Calculated properties

DFT-HSE06 predicts that BeLuRbS3 [Cmcm, No. 63] has a calculated E_gap of 3.61 eV. DFT-r2SCAN gives ScMg3Cu4 [P4/mmm] an average QTAIM charge of Sc of 1.50 e, an average QTAIM charge of Mg of 1.55 e and an average QTAIM charge of Cu of -1.54 e. DFT-r2SCAN gives Ir2PtV3 [Imma, No. 74] an average Bader volume per V atom of 9.3 Å3, an average Bader volume per Ir atom of 18.3 Å3 and an average Bader volume per Pt atom of 18.4 Å3. DFT-r2SCAN gives BiCuHf2 [P21/m, No. 11] a magnitude of e²qQ/h at the Bi site of 103 MHz and a highest Bi NQR frequency of 16.3 MHz. DFT-r2SCAN gives Co9MnNb2 [P4/mmm, No. 123] a total magnetic moment per atom of 1.09 μB/atom. DFT-r2SCAN predicts that Er2Li3NdSe6 [C2/m, No. 12] has a me* of 0.45 m_0. DFT-r2SCAN predicts that Pd5Pt6Ta [Immm, No. 71] has a stiffness coefficient c11 of 298 GPa, a stiffness coefficient c12 of 193 GPa, a stiffness coefficient c13 of 216 GPa, a stiffness coefficient c22 of 302 GPa, a stiffness coefficient c23 of 197 GPa and a stiffness coefficient c33 of 295 GPa. r2SCAN+U+rVV10 shifted to the HSE06 gap gives BaCl4Cr [C2/m, No. 12] a direct absorption onset at α = 1 μm⁻¹ of 4.52 eV, a calculated excess of the optical onset over the energy gap of 0.18 eV, a direct absorption onset at α = 10 μm⁻¹ of 6.03 eV, a direct contribution to the absorption coefficient at 589 nm of 0.00 per μm and an ideal solar conversion efficiency of a 0.5 micron thick PV cell without phonon-assisted absorption of 0.0 %. DFT-r2SCAN gives Sr2CaBiO6 [C2/m] a Fermi-level density of states of 0.56 per eV per atom. r2SCAN+rVV10 gives C2H4ONF [P-1] a me* of 1.60 m_0. r2SCAN+U predicts that CrF5MgS [P-1, No. 2] has a Cr 3d electron count per atom (filled states) of 4.0, a barycentre of the filled part of the Cr 3d band referenced to the valence band edge Ev of -2.68 eV, a S 3p electron count per atom (filled states) of 3.7, a barycentre of the filled part of the S 3p band referenced to the valence band edge Ev of -3.47 eV, a F 2p electron count per atom (filled states) of 5.7 and a barycentre of the filled part of the F 2p band referenced to the valence band edge Ev of -4.22 eV. r2SCAN+rVV10 predicts that SSeZr [P21/m, No. 11] has a mn* at 9° to the bc-plane normal of 0.50 m_0, an electron effective mass along [010] of 0.64 m_0 and an electron mass 9° off the c-axis of 2.0 m_0. DFT-r2SCAN gives PdRuSb2Ti2 [I-42d, No. 122] an E above hull of 0.0 meV/atom, a cohesive energy (E_coh) of 4.87 eV/atom, a density of 7.84 g/cm^3 and a formation energy with SOC of -0.725 eV/atom. r2SCAN shifted to the HSE06 gap with spin–orbit coupling predicts that IIrO6Sr [P312, No. 149] has a calculated excess of the optical onset over the energy gap of 0.17 eV, a direct absorption onset at α = 10 μm⁻¹ of 2.29 eV, a direct contribution to the absorption coefficient at 589 nm of 0.00 per μm and an ideal solar conversion efficiency of a 0.5 micron thick PV cell without phonon-assisted absorption of 17.1 %. DFT-HSE06 predicts that Cu5V2O10 [P21/c] has a calculated E_gap of 2.93 eV. In the lab, Cu5V2O10 (P21/c) shows a band gap of 2.03 eV (film, spectroscopic ellipsometry). DFT-r2SCAN gives Ti2In5 [P4/mbm] a total magnetic moment per atom of 0.00 μB/atom.